SnCuLaS₃ (space group P2₁/m) by PBEsol -> B_0 36 GPa
AgRbC₂ (space group P4/mmm) by SevenNet-0 (machine-learned potential) -> formation energy 0.28 eV/atom
NbWHfC₃ (space group I4mm) by PBEsol -> formation energy -0.49 eV/atom
ZnMgSSe (space group P6₃mc), at a pressure of 4 GPa by PBEsol (remark: doubtful: the pseudopotential, basis or grid may have caused an error) -> lowest optical phonon frequency at Γ (imaginary shown as negative) 27.41 1/cm
WC-type ZrSe (space group P6̄m2) by PET-MAD-S 1.6 (machine-learned potential) -> lowest optical phonon frequency at Γ (imaginary shown as negative) 223.7 1/cm
Zn₂CdO₃ (space group P3m1) by HSE06 -> volume per atom 13.3 A^3/atom
Ba₂Sb (space group Fm3̄m), at the lattice parameters of Ba₂As by rev-vdW-DF2 -> density of states within about 0.2 eV of the Fermi energy 0.825 states/eV per atom, average Fermi velocity 3.244 10⁵ m/s
MgSe (space group P4₂/mnm), ε_biax = +1.6% in the (100) plane by CHGNet 0.3.0 (machine-learned potential) -> E(ε) − E(0) -1.498 meV per atom, ⟨σ_∥⟩ (tension positive) 0.723 GPa
SnAg₂BeTe₄ (space group I4̄2m), sheared by +1.5% between the [100] and [001] axes by r²SCAN+D3(BJ)-ATM -> density of states within about 0.2 eV of the Fermi energy 0.087 states/eV per atom, E(ε) − E(0) 0.456 meV per atom, shear component of the stress tensor 0.330 GPa
AuPtHf₂ (space group Cmmm) by PBEsol (remark: doubtful: it relaxed to a cell whose proportions differ from the given one's by over 8%) -> lowest optical phonon frequency at Γ (imaginary shown as negative) -57.47 1/cm
Ba₄SSe₃ (space group Cmmm), under biaxial strain of +2.4% in the (100) plane, other dimensions fixed by PET-OMAD-S+D3(BJ) (machine-learned potential) -> E(ε) − E(0) 11.27 meV per atom, ⟨σ_∥⟩ (tension positive) 2.158 GPa
IrLaGe₂Si (space group I4mm) by MS0 (remark: doubtful: it includes the strain energy of another functional's geometry) -> formation energy -0.74 eV/atom
RuNbZrC (space group P6₃mc) by PBEsol -> density of states within about 0.2 eV of the Fermi energy 0.532 states/eV per atom, isotropic shear modulus μ (Hill approximation) 90.26 GPa, Young's modulus (Voigt–Reuss–Hill average) 238.4 GPa, elastic stiffness coefficient c11 369.5 GPa, elastic stiffness coefficient c12 130.1 GPa, elastic stiffness coefficient c13 148.4 GPa
10H-SiC (space group P3m1), ε_biax = -0.5% in the (101̄0) plane by GFN1-xTB (tight binding) -> volume per atom 11.2 A^3/atom; vs measured: unstrained SiC (P3m1): volume = 10.34 Å³/atom (diffraction)
CdPb₂S₂Se (space group P3̄m1) by GLLB-SC -> harmonic average of the effective mass of holes over crystal directions 0.529 mₑ
CaO, ε_biax = -1% in the (111) plane by MS0 -> volume per atom 13.9 A^3/atom; vs measured: unstrained CaO (Fm-3m): volume = 13.91 Å³/atom (diffraction)
LiRbK2OI2 (space group I4mm) by SevenNet-l3i5 (machine-learned potential) -> volume per atom 34.6 A^3/atom
Ga2Si2O7 (space group C2/m) by TASK -> harmonic average of the effective mass of holes over crystal directions 1.770 mₑ
InTi₂N MAX phase by OFR2 -> density of states within about 0.2 eV of the Fermi energy 0.531 states/eV per atom
K2RhO2F (space group P-3m1) by optB88-vdW -> theoretical band gap 1.26 eV
NiRuNbMg (space group F4̄3m) by SevenNet-l3i5 (machine-learned potential) -> longitudinal wave speed c_L in a polycrystal 5.476 km/s, transverse sound velocity v_t of the polycrystalline aggregate 2.338 km/s, θ_D^el 319.1 K
Ca₅Sr₃As₄ (space group C2) by r²SCAN -> formation energy -1.05 eV/atom
Zn₂Pt₄HfMg (space group P4/mmm) by PBEsol -> volume per atom 15.3 A^3/atom
PbK₂STe (space group P2₁/m) by r²SCAN -> lowest optical phonon frequency at Γ (imaginary shown as negative) 35.63 1/cm, ⟨ε_∞⟩ 5.011, polarization-averaged long-wavelength refractive index 2.239
Sr₂NCl (space group P6₃/mmc) by HSE06 -> theoretical band gap 2.91 eV
PbTi₂Zr₂Sb (space group I4mm) by PBEsol -> formation energy -0.46 eV/atom
AgIrHf₄ (space group P4/mmm) by r²SCAN -> lattice parameter a 3.239 Å, cell length c 11.24 Å, mass per unit volume 14.28 g/cc, mean nearest-neighbour distance 2.912 Å, average distance from Ag to its 12 nearest neighbors 3.078 Å
SnNiRuSc (space group F4̄3m) by PET-OMat-S (machine-learned potential) -> volume per atom 16.0 A^3/atom
Al₃Ru₂Mg (space group P4/mmm) by MACE-MPA-0 (machine-learned potential) (remark: without LO-TO splitting) -> highest optical phonon frequency at Γ 368 1/cm
GaYF₆ (space group Fm3̄m) by PBEsol (remark: doubtful) -> harmonic average of the effective mass of holes over crystal directions 3.795 mₑ
GaKGeSe₂S₂ (space group C2) by r²SCAN+D3(BJ) -> volume per atom 27.0 A^3/atom
MoZrSiGe (space group Pmm2), at the lattice parameters of TiMoSiGe by r²SCAN -> density of states within about 0.2 eV of the Fermi energy 0.525 states/eV per atom